Ga2Ag3Ca in P6/mmm, neutral gallium-on-silver antisite defect (Ga_Ag), 36 atoms per supercell / r²SCAN / mean outward shift of the defect site's first shell of neighbours -0.015 Å / largest shift of a host atom 0.075 Å
HfTi3Al2C2 in P3m1, Nb substituting for Ti (site 3 of 3), 1 in 12 / MACE-MPA-0 (machine-learned potential) / substitution energy 0.3 eV
CdZnCu4Ge2S4Te4 in P1 / r²SCAN / mean distance from Zn to its 4 nearest neighbours 2.540 Å
eta-uranium trioxide, (100) slab, film thickness 10.4 Å / HSE / ionization potential 7.9 eV
Ga3Al3P4As2 in Pm, neutral Al interstitial, 24-atom cell, from the pure elements / DFT-LDA (remark: doubtful: it includes the strain energy of another functional's geometry) / formation energy 2.5 eV
Sr2MgIn3Al4 in P-4m2, Ga substituting for Al (site 1 of 3), 1 in 16 / r²SCAN+rVV10 / density of states within about 0.4 eV of the Fermi level 0.242 states/eV per atom
W4Zn3MgN8 in C2/m / PET-OMAD-S (machine-learned potential) / shear modulus (Hill average) 106.7 GPa / Young's modulus (Hill average) 282.5 GPa / highest zone-centre vibration of the computed cell 744.7 cm⁻¹ / energy of mixing from MgWN2 and ZnWN2 in the P63/mmc structure -4.170 meV/atom / Poisson's ratio (Hill average) 0.324 / longitudinal speed of sound in a polycrystal 6.003 km/s
BiMgRb in P4/nmm / SevenNet-0 (machine-learned potential) / shear modulus (Hill average) 10.14 GPa / Young's modulus (Hill average) 25.73 GPa / elastic constant C11 45.10 GPa / elastic constant C12 11.89 GPa / elastic constant C13 12.13 GPa / elastic constant C33 18.88 GPa
PtSeTe in P21/m, (001) surface, 13.6 Å film / GGA-PBEsol (remark: doubtful) / density of states within about 0.2 eV of the Fermi level 0.367 states/eV per atom
ZrPdSb in Pnma / GGA-PBEsol / volume 19 Å³ per atom [lab value: volume 19.17 Å³/atom (diffraction)]
LuYSi2 in Pm / HISS / calculated band gap 0.0 eV
Ga6AgBa in P4/mmm / r²SCAN / lattice constant a 4.603 Å / lattice constant c 7.944 Å
Zn3CdMg2S6 in P31m / HSE / calculated band gap 3.4 eV
GaRuSr in P4/nmm, (101) slab, film thickness 3.8 Å / r²SCAN / mean distance to the nearest neighbour 2.582 Å / distance between the film's outermost nuclei 3.537 Å / shortest distance between two atoms 2.428 Å
HgZn3SeTe3 in Amm2, Ga substituting for Zn (next to 1 Se and 3 Te), 1 in 12 / HSE (remark: doubtful: it includes the strain energy of another functional's geometry) / substitution energy 1.2 eV
Pt2RhRu3 in P3m1 / PBEsol+DMFT / largest lasting moment of a d shell in the paramagnet 0.132 μB / largest instantaneous moment of a d shell 1.595 μB / mass enhancement of the quasiparticles 1.128